Compound & Space group & System & experiment & Functional & Remark & Result \\
\hline
monoclinic NiC2N2SeS & Cm & parallel magnetic moments & - & hybrid DFT (HSE06) & - & magnetic moment per atom 0.29 μB/atom \\
monoclinic AuAs3O6 & P2/m & - & - & TM & doubtful & directionally averaged hole effective mass (harmonic mean) 1.870 m0 \\
monoclinic CoAu2Sn4 & C2/m & - & - & BEEF-vdW & - & average DOS within approximately ±0.2 eV of the Fermi level 0.474 states/eV per atom \\
hexagonal Co3Ge & P63/mmc & - & - & DFT (r2SCAN) & - & heat of formation 0.04 eV/atom \\
trigonal PbMnWO6 & P312 & spiral magnetic structure, 90° turn angle & - & DFT-PBEsol & - & average nearest-neighbor distance ⟨d_NN⟩ 1.966 Å \\
rhombohedral Ba4TiRu3O12 & R-3m & - & - & DFT (LDA) & - & average DOS within approximately ±0.4 eV of the Fermi level 0.519 states/eV per atom; spin polarization near the Fermi level -4.73 %; highest spin moment of any atom 0.322 Bohr magnetons \\
monoclinic SiGe5N8 & Pm & - & - & GW (G0W0 from r2SCAN) & - & theoretical E_gap 4.63 eV \\
cubic TlMnCl3 & - & - & - & DFT-PBEsol & - & average volume per atom 23.7 A^3/atom \\
monoclinic As4S2TeSeCl4 & Cm & - & - & PET-OMat-S+D3(BJ) (machine-learned potential) & doubtful: it relaxed to a cell whose proportions differ from the given one's by over 8% & heat of formation -0.49 eV/atom \\
W2Re2S5Te3 & P3m1 & -2% biaxial strain in the (0001) plane & - & rev-vdW-DF2 & - & theoretical E_gap 0.00 eV \\
cubic Ti2MoCo & Fm-3m & - & - & PET-OMat-S (machine-learned potential) & - & heat of formation -0.25 eV/atom \\
NiTe2 & P63/mmc & - & NiTe2 (P-3m1): volume = 22.94 Å³/atom (diffraction) & rVV10 & - & average volume per atom 24.9 A^3/atom \\